| Compound | Symmetry | Functional | Result | expt. |
|---|---|---|---|---|
| Ca₂IrPdP₂ | Pmc2₁ | r2SCAN | Im ε_inter at ħω = 3 eV 10; Im ε_inter at ħω = 5 eV 5.9 | - |
| URhSi | Pnma | r2SCAN | calculated electronic band gap 0.0 eV | band gap = 0 eV (a metal, no gap) |